First-principles data

Ag₂P₃ (space group No. 12), Hᵢ center; r²SCAN; binding energy of a single interstitial H atom: -1.12 eV; volume occupied by a single inserted H atom: 9.2 Å3
FeCo₆Ga₅ (space group No. 65); r²SCAN; density ρ: 9.01 g/cc; energy above the convex hull of competing phases: 20 meV per atom; atomization energy per atom: 4.12 eV/atom; total density of states (TDOS) at EF: 0.31 per eV per atom
CeMoN₂(112) (space group No. 62); r²SCAN; surface energy γ: 1.6 J m-2
Ba₃In₂O₆ (space group No. 139); DD-RSH-CAM with spin-orbit coupling; calculated energy by which the lowest direct gap exceeds the band gap with the DD-RSH-CAM functional: 0.84 eV
NiAs-type NiBi (space group P63/mmc); GGA-PBEsol; shear modulus G: 43 GPa; tensile modulus: 113 GPa
CsDySe₂ (space group No. 166); r²SCAN (remark: 4f moments left out); total magnetic moment per atom: 0.0 μB/atom
Co₂Ge(100) (space group No. 62); r²SCAN; surface energy γ: 1.4 J m-2
NaInTe2 (space group I4/mcm); r²SCAN; enthalpy of formation: -0.7 eV/atom
Rh₂AgZn₃ (space group No. 123); r2SCAN+rVV10; enthalpy of formation: -0.4 eV/atom
stannite Cu₂ZnSiS₄ (space group No. 121); DD-r2SCANH with spin-orbit coupling; calculated VBM–CBM gap: 2.8 eV; vs experiment: Cu2ZnSiS4 (wurtz-stannite, Pmn21): band gap = 2.99 eV (indirect, E perpendicular to c, extrapolated to 0 K)
Ca₇Mg(O₂)₈ (space group No. 1); GGA-PBEsol; enthalpy of formation: -2.0 eV/atom
NaBa₃O(21-30) (space group No. 194); r²SCAN (remark: on (21−30), next to Ba); kinetic barrier to dissociation of surface-bound NH₃ with the r2SCAN meta-GGA: 0.82 eV; energy barrier for dissociating gaseous NH₃ on the surface (r²SCAN): 0.12 eV; r2SCAN TS energy for NH₃ dissociation relative to the gas-phase molecule and clean surface: 0.116 eV
TiTeSe (space group No. 156); r2SCAN+D4; enthalpy of formation: -1.1 eV/atom
Cu₂SnTe₃ (space group No. 44); r²SCAN; density ρ: 6.01 g/cc; energy above the convex hull of competing phases: 14 meV per atom; total density of states (TDOS) at EF: 0.08 per eV per atom; vs experiment: Cu2SnTe3 (phase not stated): density = 6.31 g/cm³ (X-ray)
Zn₂GaPN₄ (space group No. 82); HSE; calculated VBM–CBM gap: 3.9 eV
β-CdP2 (space group P43212), Sn on P's site; the study of a defect (r2SCAN, along one configuration coordinate); full width at half maximum of the defect emission at 300 K: 0.22 eV; Huang-Rhys factor of the defect: 7.4
Ti₃PtC(101) (space group No. 74); r²SCAN; surface energy γ: 2.4 J m-2
Mn3Fe (space group Immm), (001) surface; r²SCAN; meta-GGA (r2SCAN) adsorption energy for *H: -0.72 eV; CO adsorption energy (r2SCAN): -1.98 eV; ΔE(H*) − ΔE(CO*) computed with r2SCAN: 1.26 eV
bixbyite Sc₂O₃, ISPIN = 1; r²SCAN; mean atomic volume: 12 Å³/atom; vs experiment: Sc2O3 (Ia-3): volume = 11.96 Å³/atom (diffraction)
LiCuIn2Se4 (space group I-4); r2SCAN+rVV10; total magnetic moment per atom: 0.0 μB/atom
Zr₆O₂N (space group No. 58), Sᵢ center; r²SCAN; Δμ_tot of the cell upon incorporation of a single S atom: 0.00 μ_B
SrCaZn₂As₃ (space group No. 12), Cᵢ center; the study of a defect (r2SCAN, against HSE06's band edges); mid-gap defect formation energy in the most favourable chemical-potential limit: 4.10 eV; ΔEf of the interstitial (EF at mid-gap, μ of the pure element): 4.10 eV
BaBiAs₂ (space group No. 12); r2SCAN+rVV10; density ρ: 6.75 g/cc; energy above the convex hull of competing phases: 29 meV per atom; atomization energy per atom: 3.44 eV/atom; total density of states (TDOS) at EF: 0.11 per eV per atom
Y₂AgGa(110) (space group No. 225); r²SCAN; E_vac − EF: 3.6 eV
Ba₃Mo₂O₈ (space group No. 5); r2SCAN+U; shear modulus G: 25 GPa; tensile modulus: 65 GPa
TiIr₇(110) (space group No. 225); r²SCAN; surface energy γ: 3.0 J m-2
MgPdAl₆(102) (space group No. 123); r²SCAN; surface energy γ: 1.0 J m-2
CuIn₃P₂Te₂ (space group No. 115); r²SCAN; electronic dielectric permittivity εel (r2SCAN meta-GGA): 11.65
CuPd₅Se₈(100) (space group No. 12); r²SCAN; E_vac − EF: 5.6 eV
TlBS₂ (space group No. 166); DD-RSH-CAM with spin-orbit coupling; calculated energy by which the lowest direct gap exceeds the band gap with the DD-RSH-CAM functional: 0.17 eV
Sr3Au4Al4 (space group I-43m), face: (1 1 0), rich: Sr; r²SCAN; minimum surface energy among (110) terminations at the Sr-rich end of the chemical potential range: 0.75 J m-2
BaSb₂B₂O₇ (space group No. 155); G0W0 with the Bethe-Salpeter equation (from r2SCAN) (remark: estimated for the indirect exciton, with the direct one at 4.42 eV); calculated optical band gap (G0W0-BSE): 3.86 eV